We ran GGA-PBEsol on iron cobalt palladium boride (Fe3Co4PdB8) (space group P1, no. 1) and found that its average volume per atom is 7.9 Å³/atom.

When intermetallic Pt4AuCu (space group P4/mmm, no. 123) is calculated with GGA-PBEsol, the average volume per atom is 14.8 Å³/atom.

When bismuth sulfide (Bi3S4) (space group C2/m, no. 12) is calculated with r2SCAN+D3(BJ), the average volume per atom is 26.0 Å³/atom.

We ran PET-OMat-S (machine-learned potential) on PbSn2Se2Te (space group P3m1) and found that its average volume per atom is 30.3 Å³/atom.

We ran r²SCAN on yttrium silver selenide (Y2AgSe) (space group Cmcm, no. 63) and found that its average volume per atom is 24.5 Å³/atom.

When Ba4In4AsP3 (space group Pm, no. 6) is calculated with r²SCAN, the average volume per atom is 30.9 Å³/atom.

We ran r²SCAN on indium(III) phosphide (InP) (space group P42/mnm, no. 136) and found that its average volume per atom is 27.1 Å³/atom. When InP (F-43m) is measured, the volume is 25.03 Å³/atom (diffraction).

We ran r2SCAN+rVV10 on TiSn4S5Se5 (space group Cm, no. 8) and found that its average volume per atom is 24.2 Å³/atom.

We ran r²SCAN on RbRuF6 (space group R-3m) and found that its average volume per atom is 16.2 Å³/atom.

We ran GGA-PBEsol on lithium thallium chloride (Li2TlCl3) (space group Immm, no. 71) and found that its average volume per atom is 21.7 Å³/atom.

When Y3PBi2 (space group P-3m1) is calculated with PET-OMAD-S (machine-learned potential), the average volume per atom is 27.2 Å³/atom.

We ran MACE-MPA-0 (machine-learned potential) on intermetallic Ca3La4 (space group I4/mmm, no. 139) and found that its average volume per atom is 39.2 Å³/atom.

When HgMg2Te2Se (space group P3m1) is calculated with MACE-MPA-0 (machine-learned potential), the average volume per atom is 33.5 Å³/atom.

When MoPt2 (space group Immm) is calculated with r²SCAN, the average volume per atom is 15.2 Å³/atom. Measurements on MoPt2 (Immm) find a volume of 14.77 Å³/atom (diffraction).

We ran r²SCAN on intermetallic Au2Cu3In (space group P-62m, no. 189) and found that its average volume per atom is 15.3 Å³/atom.

We ran GGA-PBEsol on cesium rubidium thallium chloride (Cs3RbTl2Cl10) (space group Pmm2, no. 25) and found that its average volume per atom is 35.1 Å³/atom.

When intermetallic PdPt7Sn (space group Imm2, no. 44) is calculated with GGA-PBEsol, the average volume per atom is 15.4 Å³/atom.

We ran Stillinger-Weber (force field) on Zn4SeTeS2 (space group Cm, no. 8) and found that its average volume per atom is 22.9 Å³/atom.

When indium gallium arsenide (InGaAs2) (space group Pmc21, no. 26) is calculated with MACE-MPA-0 (machine-learned potential), the average volume per atom is 26.8 Å³/atom.

When In3GaTeSe2S (space group Pm) is calculated with rev-vdW-DF2, the average volume per atom is 29.4 Å³/atom.

We ran PET-OMAD-S+D3(BJ) (machine-learned potential) on AgAu3Al4S2Te6 (space group P1) and found that its average volume per atom is 25.4 Å³/atom.

We ran r²SCAN on intermetallic Ti4Ni2Al5 (space group P2/m, no. 10) and found that its average volume per atom is 15.3 Å³/atom.

When NaCuBrI (space group P3m1) is calculated with GGA-PBEsol, the average volume per atom is 30.1 Å³/atom.

We ran HSE06 on Cd4AtCl7 (space group P1) (remark: doubtful: it relaxed to a cell whose proportions differ from the given one's by over 8%) and found that its average volume per atom is 38.4 Å³/atom.

We ran PET-OMat-S+D3(BJ) (machine-learned potential) on Ba4SnGeBi4 (space group Cm, no. 8) and found that its average volume per atom is 37.6 Å³/atom.

We ran MACE-MPA-0 (machine-learned potential) on tetragonal CaTiO3 (space group I4/mcm) and found that its average volume per atom is 11.5 Å³/atom. In the lab, CaTiO3 (I4/mcm) shows a volume of 11.76 Å³/atom (298 K, diffraction).

We ran HSE06+D3(BJ) on Al2Se2S3 (space group C2/m, no. 12) and found that its average volume per atom is 21.2 Å³/atom.

When Pb2TiRuO6 (space group Pm) is calculated with HSE06+D3, the average volume per atom is 13.7 Å³/atom.

When intermetallic Ir8Ni3 (space group C2/m, no. 12) is calculated with r²SCAN, the average volume per atom is 13.4 Å³/atom.

When Cd3PbSnSe2Te3 (space group C2, no. 5) is calculated with r²SCAN, the average volume per atom is 28.2 Å³/atom.

When copper gallium selenide (CuGaSe2) (space group I-42m, no. 121) is calculated with HSE06, the average volume per atom is 24.6 Å³/atom. As measured, CuGaSe2 (I-42d) has a volume of 21.76 Å³/atom (293 K, diffraction).

When sodium calcium indium fluoride (NaCaInF6) (space group P3, no. 143) is calculated with SevenNet-l3i5 (machine-learned potential), the average volume per atom is 12.1 Å³/atom.